Compound & Symmetry & measured & Method & Remark & Result \\
\hline
MoNiSi & #11 & - & DFT (r2SCAN) & - & mean Bader charge (Mo) 0.56 e; mean Bader charge (Ni) -0.46 e; mean Bader charge (Si) -0.11 e \\
CoSn4Bi & C2/c & - & DFT (r2SCAN) & - & site moments (Co) 0.73 μB \\
YSc3C2S2 & #156 & - & DFT (r2SCAN) & - & mean Bader charge (Y) 1.83 e; mean Bader charge (Sc) 1.79 e; mean Bader charge (C) -2.19 e; mean Bader charge (S) -1.41 e \\
Fr2CeAgI6 & #225 & - & hybrid DFT (HSE06) & - & theoretical band gap 3.8 eV \\
La12Co6Si & Im-3 & - & DFT (r2SCAN) & - & Curie Weiss temperature 188 K \\
Sc3SbPO & P21/m & - & DFT (r2SCAN) & - & states at Fermi level with spin-orbit coupling 0.39 per eV per atom \\
Rb5AtCl4 & #12 & - & r²SCAN+rVV10 shifted to the HSE06 gap & - & onset of direct absorption at 1 per μm 4.92 eV; theoretical onset above band gap 0.52 eV; onset of direct absorption at 10 per μm 6.03 eV; direct absorption at 589 nm 0.00 per μm; efficiency of an ideal solar cell 0.5 μm thick by direct absorption 0.0 % \\
W3Cr2 & P4/mmm & - & DFT (r2SCAN) & - & bulk modulus 295 GPa \\
SrAsS3 & #1 & - & r²SCAN+rVV10 & - & energy above hull 102 meV/atom; cohesive energy 3.86 eV/atom; density 3.12 g/cm³ \\
YNiGa5 & #123 & - & DFT (r2SCAN) & - & electrons per atom (filled shells, Y 4d) 2.5; band centre from the Fermi level (filled shells, Y 4d) -3.13 eV; electrons per atom (filled shells, Ni 3d) 8.8; band centre from the Fermi level (filled shells, Ni 3d) -2.65 eV; electrons per atom (filled shells, Ga 4s) 1.1; band centre from the Fermi level (filled shells, Ga 4s) -6.69 eV \\
PbCd(CO3)2 & #148 & - & DFT (r2SCAN) & - & formation energy -1.5 eV per atom \\
La3Ni2In4 & #12 & - & DFT (r2SCAN) & - & elastic constant (C11) 112 GPa; elastic constant (C12) 55.1 GPa; elastic constant (C13) 34.8 GPa; elastic constant (C22) 102 GPa; elastic constant (C23) 51.0 GPa; elastic constant (C33) 96.6 GPa \\
FeCrO2Cl2 & #25 & - & r²SCAN+U+rVV10 & - & field gradient Vzz (Fe) -3.05 ×10²¹ V/m²; field gradient's asymmetry (Fe) 0.53; field gradient Vzz (Cr) -3.38 ×10²¹ V/m²; field gradient's asymmetry (Cr) 0.16; quadrupole coupling size (Cr) 12.3 MHz; highest NQR line (Cr) 6.16 MHz \\
BaIr2GeAs & #107 & - & DFT (r2SCAN) & - & reflectance (450 nm) 39 %; reflectance (550 nm) 44 %; reflectance (633 nm) 51 %; reflectance (650 nm) 51 % \\
Sr5P4 & #64 & - & r²SCAN+rVV10 & - & electron density of states mass 5.1 m_e; effective density of conduction states at 300 K 2.9e+20 per cm³; distance to the next conduction band 0.00 eV; hole mass 0.89 m_e; hole density of states mass 1.5 m_e; effective density of valence states at 300 K 4.4e+19 per cm³ \\
Sc4SnSbTe2 & P2/m & - & r²SCAN+rVV10 & - & states at the Fermi level per eV per atom of its element (Sc 3d) 0.49; states at the Fermi level per eV per atom of its element (Sn 5s) 0.002; states at the Fermi level per eV per atom of its element (Sn 5p) 0.084; states at the Fermi level per eV per atom of its element (Sb 5s) 0.002; states at the Fermi level per eV per atom of its element (Sb 5p) 0.056; states at the Fermi level per eV per atom of its element (Te 5s) 0.002 \\
UFeGeN & #129 & - & DFT (r2SCAN) & - & net magnetic moment 1.0 μB per atom \\
In2P2O7 & #14 & volume 14.54 Å³/atom (diffraction) & DFT (r2SCAN) & - & volume 15 Å³ per atom \\
K2NpCl7 & #15 & - & r²SCAN+U & - & nearest neighbours (Np–Cl) 2.53 Å; nearest neighbours (K–Cl) 3.11 Å \\
C9H8BrNO2 & P-1 & - & r²SCAN+rVV10 shifted to the HSE06 gap & - & refractive index at long wavelengths 1.98; electronic permittivity 3.93; refractive index at 589 nm 2.19; birefringence at long wavelengths 0.851; birefringence at 589 nm 1.239; onset of direct absorption at 1 per μm 2.78 eV \\
ZrSeI & #59 & - & r²SCAN+rVV10 & - & nearest neighbours (Zr–Se) 2.66 Å; nearest neighbours (Zr–I) 2.95 Å \\
K3Sr(BO3)2 & P-3m1 & - & DFT (r2SCAN) & - & reflectance (450 nm) 4 %; reflectance (550 nm) 3 %; reflectance (633 nm) 2 %; reflectance (650 nm) 2 % \\
Sn3F8 & P21/c & - & r²SCAN+rVV10 shifted to the HSE06 gap & - & refractive index at 589 nm (nearly perpendicular to the bc plane) 1.73; refractive index at 589 nm (along b) 1.77; refractive index at 589 nm (at 3° from c) 1.78 \\
SrSnTeO6 & #149 & - & DFT (r2SCAN) & - & r2SCAN gap without the coupling 3.48 eV \\
Ca2LaZn2Ga2 & #166 & - & DFT (r2SCAN) & - & shear modulus 25.6 GPa; Young's modulus 60.0 GPa; Poisson ratio 0.17; density 4.44 g/cm³; hydrostatic bulk modulus 21.5 GPa; universal anisotropy index 3.8 \\
Sm2Fe12P7 & #174 & - & DFT (r2SCAN) & - & mean Bader basin volume (Sm) 16.0 Å³; mean Bader basin volume (Fe) 10.8 Å³; mean Bader basin volume (P) 15.8 Å³ \\
ordered Hf1.5Zr0.5CSb & #156 & - & DFT (r2SCAN) & metallic, and in good metals electrons carry most of the heat & bulk over shear modulus 2.43; longitudinal sound speed 4.68 km/s; transverse sound speed 2.42 km/s; mean sound speed 2.70 km/s; Debye temperature 310 K; minimum lattice thermal conductivity 0.79 W/(m K) \\
K2Ag2GeSe4 & #70 & - & r²SCAN+rVV10 & - & mean electron effective mass 0.24 electron masses \\
KInCl2F2 & P4/mmm & - & hybrid DFT (HSE06) & - & theoretical band gap 4.8 eV \\
AgBSe2 & P-1 & - & r²SCAN+rVV10 & - & elastic constant (C11) 32.1 GPa; elastic constant (C12) 23.9 GPa; elastic constant (C13) 18.5 GPa; elastic constant (C22) 32.2 GPa; elastic constant (C23) 13.0 GPa; elastic constant (C33) 21.9 GPa \\
DyPtGe & #62 & - & DFT (r2SCAN) & - & mean interband ε2 from 800 to 2500 nm 20 \\
Ti6RuRh5 & Immm & - & DFT (r2SCAN) & - & reflectance (450 nm) 49 %; reflectance (550 nm) 45 %; reflectance (633 nm) 45 %; reflectance (650 nm) 45 % \\